| Crystal | Space group | System | Functional | Remark | Highest Γ-point phonon frequency [1/cm] | lab value |
|---|---|---|---|---|---|---|
| ZrZn₅Ga | P4/mmm | - | GGA-PBEsol | without LO-TO splitting | 222 | - |
| V₂Fe | Fddd | - | r²SCAN | without LO-TO splitting | 340 | - |
| barium zirconium oxide | R3̄ | - | r2SCAN+D3(BJ)-ATM | without LO-TO splitting | 654 | BaZrO3 (cubic perovskite, Pm-3m): highest zone-centre phonon = 516 cm⁻¹ (single crystal, infrared reflectivity with Kramers-Kronig analysis) |
| HfMo₂N | P4/nmm | - | PET-OMat-S (machine-learned potential) | without LO-TO splitting | 548 | - |
| La₂Pd₂O₅ | P4₂/m | [001]–[110] shear strain: +4.5% | r²SCAN | without LO-TO splitting | 565 | - |
| YAg₂Zn₂ | I4/mmm | +2.4% (110) biaxial strain | r²SCAN | without LO-TO splitting | 211 | - |
| cubic trihafnium tetranitride | - | uniaxial [110] strain of +3% | PET-MAD-S 1.6 (machine-learned potential) | without LO-TO splitting | 679 | - |
| PbGe₄C | P3m1 | - | GGA-PBEsol | without LO-TO splitting | 610 | - |
| Pd3FeCu2 | P4/mmm | - | GGA-PBEsol | without LO-TO splitting | 226 | - |
| HfSi3C4 | Amm2 | - | GGA-PBEsol | without LO-TO splitting | 843 | - |
| Mg₂Cd₂Hg₂TeS₅ | C2 | uniaxial [010] strain of -3% | HSE06 | without LO-TO splitting | 335 | - |
| Hf₂RhZn | Fm3̄m | - | GGA-PBEsol | without LO-TO splitting | 171 | - |
| Mg₃Nb₂O₈ | R3̄m | - | PET-OMAD-S+D3(BJ) (machine-learned potential) | without LO-TO splitting | 864 | - |
| ZrAuAl | P6₃/mmc | uniaxial strain ∥ [112̄0]: +3%, transverse dimensions constant | HSE06 | without LO-TO splitting | 320 | - |
| Sc₆YInO₁₂ | R3̄ | lattice fixed to that of Sc₆YGaO₁₂ | HSE06 | without LO-TO splitting | 696 | - |
| Pb₂ZnSn₃S₆ | C2/m | - | SevenNet-l3i5 (machine-learned potential) | without LO-TO splitting | 320 | - |
| RbY₂TlSe₄ | P6̄m2 | - | r²SCAN | without LO-TO splitting | 230 | - |
| Sr₂Au | Pnnm | - | HSE06 | without LO-TO splitting | 126 | - |
| chalcopyrite BeGeP₂ | - | - | r²SCAN | without LO-TO splitting | 601 | - |
| HfZrSbN | P6̄m2 | - | GGA-PBEsol | without LO-TO splitting | 499 | - |
| Pb₃ZnSe₂Te₂ | R3m | - | GGA-PBEsol | without LO-TO splitting | 145 | - |
| Pd₂PtIn₃ | P3̄m1 | - | HSE06 | without LO-TO splitting | 155 | - |
| TiNi₂ | Fd3̄m | uniaxial [001] strain of -1.6% | r²SCAN | without LO-TO splitting | 417 | - |
| CoSb2-type iridium dinitride | - | +2.4% (010) biaxial strain | CHGNet 0.3.0 (machine-learned potential) | doubtful; without LO-TO splitting | 881 | - |